Computed values

Formula & Space group & Case & Theory & Remark & Maximum site-projected spin moment [μ_B] & observed \\
\hline
MnFe4O7 (manganese iron oxide) & C2/c, #15 & - & PBE+U & - & 4.600 & - \\
Ce2YScO6 (cerium yttrium scandium oxide) & P3m1, #156 & at p = 4 GPa & GGA-PBEsol & - & 0.879 & - \\
chromium tantalate & Cmmm, #65 & - & HSE & - & 2.877 & - \\
GdNiBi & F-43m & - & GGA-PBE & - & 6.966 & - \\
alpha-iron(III) fluoride & - & under biaxial strain of +3% in the (0001) plane & GGA-PBE & - & 3.824 & unstrained FeF3 (rhombohedral, R-3c): ordered moment = 4.45 μB (for Fe, neutron diffraction) \\
MnSnCl6 (manganese tin chloride) & R3, #146 & under biaxial strain of +2% in the (0001) plane & BLYP & - & 4.329 & - \\
H4CoO2BrCl & Cm, #8 & ferromagnetic & AM05 & - & 2.417 & - \\
Zn3NiBr8 (zinc nickel bromide) & - & 2D form & r²SCAN & - & 1.528 & - \\
MnZn2O3 (manganese zinc oxide) & Cm, #8 & - & LDA & - & 4.237 & - \\
Rb3Mn2ZnF9 & P63/mmc & - & r²SCAN & - & 4.600 & - \\
LaMnO3 & R-3c & spins ferromagnetic & HSE & - & 3.843 & LaMnO3 (Pnma): ordered moment = 3.87 μB (for Mn) \\
Mo6MnSe8 (molybdenum manganese selenide) & R-3, #148 & - & GGA-PBEsol & - & 4.019 & - \\
BaLa2FeO6 (barium lanthanum iron oxide) & R-3, #148 & - & rSCAN & - & 3.411 & - \\
KYCrO3 (potassium yttrium chromium oxide) & Imm2, #44 & - & HSE & not the ground state & 2.813 & - \\
Na3CrCo2O6 (sodium chromium cobalt oxide) & C2/m, #12 & - & PBE+U & - & 2.930 & - \\
NaCr3F10 (sodium chromium fluoride) & Fdd2, #43 & - & PBE+U & - & 2.890 & - \\
CoTiF6 (cobalt titanium fluoride) & P4/mmm, #123 & P4/mmm ordered phase, 67% dissimilar pairs & HSE03 & doubtful: the run may have ended in a false, metastable or unconverged electronic or spin state & 3.713 & - \\
Cd2MnSn2 & Imma & - & GGA-PBE & - & 3.390 & - \\
KLaNiO3 (potassium lanthanum nickel oxide) & C2/m, #12 & - & r²SCAN & - & 0.020 & - \\
Mn2Ba2OSe2F2 & I4/mmm, #139 & opposite spins on successive (101) layers & r²SCAN & - & 4.366 & - \\
Sr3TiRuO7 (strontium titanium ruthenium oxide) & I4mm, #107 & under biaxial strain of -4.5% in the (110) plane & r2SCAN+rVV10 & doubtful & 1.403 & - \\
CsKCo2F8 (cesium potassium cobalt fluoride) & P4/nmm, #129 & - & r²SCAN & - & 3.190 & - \\
Cs2MnSe2 & Ibam & on the lattice of Cs2MnTe2 & r²SCAN & - & 4.421 & - \\
lithium manganese(III) oxide & P2/c, #13 & at p = 6 GPa & TPSS & - & 3.090 & LiMnO2 (Pmmn) at ambient pressure: ordered moment = 3.69 μB (for Mn, 11 K, neutron powder diffraction) \\